First-principles data

* HfZr2TiO8 (Pm), -3% (001) biaxial strain: DFT (PBE) volume per atom 19.8 Å³/atom
* Ga3ScO6 (Cm): DFT (PBEsol) volume per atom 11.2 Å³/atom
* TlBiS2 (R-3m): DFT (r2SCAN) volume per atom 27.3 Å³/atom [experimental value: volume 26.59 Å³/atom (295 K, diffraction)]
* SnS2 (Fd-3m): MACE-MPA-0+D3(BJ) (machine-learned potential) volume per atom 22.7 Å³/atom
* TiN: DFT (r2SCAN) volume per atom 9.5 Å³/atom [experimental value: volume 9.49 Å³/atom (diffraction)]
* paraelectric SbSI, under uniaxial strain of -1.2% in the [010] direction: r2SCAN+rVV10 volume per atom 30.0 Å³/atom [experimental value: unstrained SbSI (Pnma): volume 29.49 Å³/atom (diffraction)]
* In4Al2P3As3 (Pmm2), -2% (001) biaxial strain: DFT (PBE) volume per atom 25.4 Å³/atom
* WSe3 (P4/ncc): r2SCAN+D3(BJ) volume per atom 28.6 Å³/atom
* PdPtTe2 (Pmmm), under uniaxial strain of +1.5% in the [001] direction: DFT (PBEsol) volume per atom 26.6 Å³/atom
* CoRuAl (F-43m): DFT (PBEsol) volume per atom 15.0 Å³/atom
* Ga2Al2As3Sb (Pm): GFN1-xTB (tight binding) volume per atom 23.9 Å³/atom
* Cs2AuTlI6 (P4/mmm), under an applied pressure of 2 GPa: DFT (PBE) volume per atom 41.0 Å³/atom